compound, space group, system, experimental value, functional, remark, calculated band gap [eV]
trigonal ScInGaN3, P3m1, [1-100] axis strained uniaxially by +0.75%, -, revPBE, -, 0.94
hexagonal CoFe, P-6m2, under +2.25% shear between [0001] and [11-20], "unstrained CoFe (phase not stated): band gap 0 eV (metallic, no gap)", PBE, not the ground state, 0.00
monoclinic ZrPbGeSiO8, P2, -, -, HSEsol, -, 3.18
cubic double perovskite Sr2ZnMoO6, -, [001] axis strained uniaxially by -1%, "unstrained Sr2ZnMoO6 (I4/m): band gap 2.7 eV (powder, diffuse reflectance)", HSE03, -, 3.14
orthorhombic ordered Ta0.25Nb0.75W, Cmmm, -, -, AM05, -, 0.00
tetragonal rutile stannic oxide, -, -, band gap 3.7 eV (n-type), GW (G₀W₀@LDA), -, 2.17
cubic TmAu, Pm-3m, at the lattice parameters of TmHg, -, PBE, -, 0.00
GaAl6P7, R3m, -, -, revPBE, -, 1.60
GaAlNP, Pmc21, -0.75% biaxial strain in the (001) plane, -, revPBE+D3, -, 0.29
spinel CdCr2Se4, Fd-3m, -, "band gap 1.3 eV (spinel, 298 K, approximate)", HSE06, -, 1.19
cubic yttrium trifluoride, Pm-3m, -, -, PBE, -, 7.18
CdZnS2, P3m1, P3m1 order with 25% unlike pairs, -, HSE06@PBE, -, 2.38